## ZrTi2N3 (I4/mmm), -3% uniaxial strain along [100]
MACE-MPA-0 (machine-learned potential) results
volume: 10.5 Å³/atom

## V2MoNbSe8 (Pmmm, no. 47)
r²SCAN results
remark: doubtful
largest single-site spin moment (m_max): 1.724 Bohr magnetons

## CuMg2O3 (P-3m1, no. 164)
MACE-MPA-0 (machine-learned potential) results
elastic constant C11: -125.6 GPa
elastic constant C12: 516.6 GPa
elastic constant C13: 93.37 GPa
elastic constant C33: 289.4 GPa
elastic constant C44: -1284 GPa

## W3TaN4 (P-3m1, no. 164)
PBE results
heat of formation: -0.40 eV atom⁻¹

## Al2InPAs2 (Imm2, no. 44), under biaxial strain of +1.2% in the (010) plane
HSE06@PBE results
calculated energy band gap: 1.86 eV

## BaPbZr2O6 (Amm2)
PBEsol results
a-axis length: 8.317 Å
b-axis lattice constant: 5.881 Å
lattice constant c: 5.952 Å
calculated density: 7.106 g/cc
mean nearest-neighbour (NN) spacing: 2.161 Å
d_min(O–first shell): 2.040 Å

## HfWO5 (Pmn21)
HSE06@PBE results
calculated minimum direct energy gap: 2.505 eV

## ScInO3 (R-3c, no. 167)
r²SCAN results
remark: without LO-TO splitting
highest phonon wavenumber at q = 0 (without LO–TO splitting): 652 cm-1

## Co7Fe (P-6m2, no. 187)
PBEsol results
volume: 10.4 Å³/atom

## cubic MoZnSr2O6, under biaxial strain of +2.25% in the (110) plane
PBEsol results
calculated density: 5.652 g/cc
mean nearest-neighbour (NN) spacing: 2.096 Å
d_min(O–first shell): 1.910 Å
longest O–X distance (X = first-shell neighbor): 2.119 Å
strain perpendicular to the (110) plane: -1.785 %

## Ni2PtTaSi4 (Pm, no. 6)
PBEsol results
avg. NN distance at the Ta site (13 neighbors): 2.894 Å

## MoW2NbS8 (P3m1, no. 156), +2% (0001) biaxial strain, out-of-plane dimension fixed
LDA results
remark: doubtful
N(E) within ~0.4 eV of E_F: 0.190 states/eV per atom

## ZrTiCl8 (P2)
PBE+D3(BJ) results
avg. NN distance at the Ti site (6 neighbors): 2.380 Å

## ordered Ba0.5Ca0.5TiO3 (P4/mmm, no. 123), uniaxially strained by +1% along [110]
PET-OMAD-S (machine-learned potential) results
energy relative to the unstrained structure: 1.030 meV per atom
stress along the uniaxial loading direction (positive for tension): 2.736 GPa

## Sn3AlV12 (Pmmm, no. 47), at 10 gigapascals
PBE results
remark: doubtful
N(E) within ~0.4 eV of E_F: 1.228 states/eV per atom

## ordered AlP0.5As0.5 (P3m1, no. 156)
r2SCAN+D3(BJ) results
volume: 21.5 Å³/atom

## Cu2ZnSnS3Se (C2)
PBEsol results
volume: 20.2 Å³/atom

## cubic perovskite CdCsF3, +3% (111) biaxial strain, out-of-plane dimension fixed
PBE results
calculated minimum direct energy gap: 3.752 eV

## ZnGeCl6, sheet, constrained to the ZnGeBr6 lattice
PBE results
ionization energy: 7.93 eV

## SnSiO4 (P-3m1)
PBE results
remark: doubtful
calculated minimum direct energy gap: 1.654 eV

## WS2 (Pa-3, no. 205)
LDA results
polycrystalline transverse sound velocity: 2.689 km s⁻¹
elastic-constant Debye temperature T_D: 354.7 K
measured: WS2 (2M (monoclinic, 1T' layers), C2/m): Debye temperature 206.7 K (powder, calorimetric, heat capacity)

## Ca3RuMnO7 (I4mm)
PBE+U results
net spin moment: 0.38 μB/atom

## Li2CO3 (P63/m)
revPBE+D3 results
volume: 9.0 Å³/atom
measured: Li2CO3 (C2/c): volume 9.88 Å³/atom (diffraction)

## ordered PbGe0.5Si2.5 (Cmm2, no. 35), constrained to the Sn2GeSi5 lattice
PBEsol results
calculated energy band gap: 0.00 eV